First-principles data

| formula | space group | system | experimental value | method | result |
|---|---|---|---|---|---|
| ZrPtPdIn | F-43m, No. 216 | Ge replacing In, substitution level 1/8 | - | HSE | density of states within about 0.4 eV of the Fermi level 0.437 states/eV per atom |
| WMoSe4 | R3m | - | Mo0.5W0.5Se2 (monolayer, P63/mmc): optical gap 1.57 eV (monolayer, 300 K, photoluminescence) | r²SCAN | calculated widest gap near the Fermi level 1.073 eV; calculated gap between filled and empty levels 1.073 eV |